How well do first-principles methods describe LaMgTl (P-62m)?

Volume
- calculated, PET-OMat-S (machine-learned potential): 28.89 Å³/atom
- calculated, DFT (PBEsol): 27.64 Å³/atom
- calculated, PET-OMAD-S (machine-learned potential): 27.33 Å³/atom
- calculated, DFT (r2SCAN): 28.65 Å³/atom
- calculated, DFT (PBE): 28.99 Å³/atom
- expt.: 28.07 Å³/atom (diffraction)

Lattice constant c
- calculated, DFT (PBEsol): 4.785 Å
- calculated, DFT (PBE): 4.86 Å
- expt.: 4.778 Å (diffraction)

Lattice constant a
- calculated, DFT (PBEsol): 7.748 Å
- calculated, DFT (PBE): 7.873 Å
- expt.: 7.813 Å (diffraction)